Computed values

* CaZn₂Sb₂ (calcium zinc antimonide), (10-11) film, ~14 Å thick, outermost Zn replaced by Sn: vdW-DF-cx electron affinity 3.13 eV
* CeMn2Ge2 in I4/mmm, neutral Ce-on-Mn antisite, 25-atom simulation cell, with respect to the elemental phases: PBEsol defect formation energy 2.13 eV
* SbScSnTe₄ in F222: PET-OMat-S (machine-learned potential) volume 32.8 Å³ per atom
* Ge₂Pd₃SiTaTi₂ in Pm: PBE (remark: doubtful: it includes the strain energy of another functional's geometry) energy of formation -0.62 eV per atom
* intermetallic TiCu(110) in P4/mmm, 9.3 Å thick film: LDA mean distance to the nearest neighbour 2.558 Å, distance between the film's outermost nuclei 7.420 Å, shortest distance between two atoms 2.500 Å
* wurtzite CdTe(101̄0) in P6₃mc, 15.8 Å thick film: WC electron affinity 4.14 eV [experimental value: CdTe (F-43m): electron affinity 4.28 eV (p-type)]
* intermetallic Zr₂Ni(101) in I4/mcm, 10.0 Å thick film: PBEsol density of states within about 0.2 eV of the Fermi level 1.147 states/eV per atom
* Y₂AlSi₂ (yttrium aluminum silicide) in Immm: PBEsol density of states within about 0.2 eV of the Fermi level 0.472 states/eV per atom
* GaS in R3m, sheet, 3 layers: HSE06@PBE computed band gap 2.57 eV [experimental value: GaS (3-layer polytype, R3m): band gap 2.53 eV (nanostructure, optical)]
* intermetallic PtCu₂ in C2/m: PET-MAD-S 1.6 (machine-learned potential) energy of formation -0.15 eV per atom
* SnGe (tin germanide) in Pmna, (100) face, H-passivated thin film, t = 6.4 Å: PBEsol surface energy relative to the bulk and H2 molecules 0.364 J/m²
* Ge₂Se₃Sn(010) in Cm, 8.0 Å thick film: PBEsol electron affinity 4.04 eV
* CoV₂O₄ (cobalt vanadium oxide) in Fd3̄m, v_{O}⁰ center, 28-atom supercell: r2SCAN density of states within about 0.4 eV of the Fermi level 0.403 states/eV per atom, spin polarisation near the Fermi level 65.47 %, largest spin moment on one atom 2.423 μB
* Hf3CN2 in P-3m1: PET-OMat-S (machine-learned potential) bulk modulus 244 GPa
* In₃GaSe₄ (indium gallium selenide) in Cm: revPBE+D3(BJ) (remark: doubtful: it includes the strain energy of another functional's geometry) energy of formation -0.48 eV per atom
* MnP-type PtSi(001), 11.9 Å thick film: RPBE density of states within about 0.2 eV of the Fermi level 0.319 states/eV per atom
* NaCl-type AgCl(001), 8.2 Å thick film: r2SCAN electron affinity 3.92 eV [experimental value: AgCl (Fm-3m): electron affinity 3 eV]
* HfVO₄ (hafnium vanadium oxide) in P2₁, (100) face, 4.8 Å thick film: PBEsol+U (remark: doubtful: it includes the strain energy of another functional's geometry) surface energy 1.37 J/m²
* CdHgS₂ (cadmium mercury sulfide) in Pmm2, As_{S} center (site 2 of 6), 8.33% As doping: PBE (remark: doubtful) net spin moment of the cell 0.334 μB, largest spin moment on one atom 0.084 μB
* GeN₄SnZn₂ in Pc, V_{N}⁰ center (site 4 of 4), vs. pure elements, 32 atoms/cell: PBE defect formation energy 1.85 eV
* BP in P6̄m2, sheet, 4-layer: rev-vdW-DF2 cleavage energy 0.39 J/m²
* ilmenite-type GeMgO₃(0001) in R3̄, 4.6 Å thick film: HSE06@PBE computed band gap 4.83 eV [experimental value: bulk GeMgO3 (Pbca): optical gap 5.68 eV (polycrystal, 295 K, diffuse reflectance)]
* rutile CoF₂, V_{Co}⁰ center, 24-atom simulation cell, -1.6% equibiaxial strain parallel to (001): PBEsol computed gap between filled and empty levels 0.000 eV
* intermetallic Co₂Cu(100) in I4/mmm, 3.8 Å thick film: SevenNet-l3i5 (machine-learned potential) surface energy 2.18 J/m²